[r2SCAN meta-GGA] V3O5F (Pc): magnetic moment = 0.4 μB per atom
[r2SCAN meta-GGA] Cs4CdNi3F12 (R-3m): magnetic moment = 0.3 μB per atom
[DFT (PBE)] LiVSe2 (R-3m), at 6 GPa: magnetic moment = 0.5 μB per atom
[PBE+D3(BJ)] Hf2VS6 (C2/m), +3.6% biaxial strain in the (010) plane, other dimensions held: magnetic moment = 0.1 μB per atom
[DFT (PBE)] FeCoPdNi (P4mm): magnetic moment = 1.4 μB per atom; vs experimental value: Fe0.25Co0.25Ni0.25Pd0.25 (alloy, Fm-3m): saturation moment per atom 1.458 μB (50 K, isothermal magnetization curve)
[DFT-LDA] L10 NiFe: magnetic moment = 1.6 μB per atom; vs experimental value: Fe0.5Ni0.5 (alloy, Fm-3m): saturation moment per atom 1.69 μB (experimental value quoted from Swartzendruber et al.)
[HSE06 hybrid DFT] CrZrCN (P4/mmm): magnetic moment = 0.7 μB per atom
[DFT (PBEsol)] TaCoCu (Cmcm), +3% [001]/[010] shear strain: magnetic moment = 0.2 μB per atom